In the lab, Ga2AlN3 (alloy, P63mc) shows a band gap of 4.09 eV (film, photoluminescence peak). HSEsol gives Ga2AlN3 [P3m1] (+3% biaxial strain in the (0001) plane) a calculated lowest direct band-gap energy E<sub>dir</sub> of 3.163 eV.

mBJ gives Li2TaNbO6 [R-3] a calculated lowest direct band-gap energy E<sub>dir</sub> of 3.981 eV.